Simulation summary

PET-OMAD-S (machine-learned potential) run on B4 zinc monoxide, -1% biaxial strain in the (10-10) plane (remark: without LO-TO splitting) finished: highest-frequency Γ mode without LO–TO splitting = 528 cm⁻¹ [experimental value: unstrained ZnO (P63mc): highest zone-centre phonon 551.7 cm⁻¹ (single crystal, 10 K, inelastic neutron scattering)]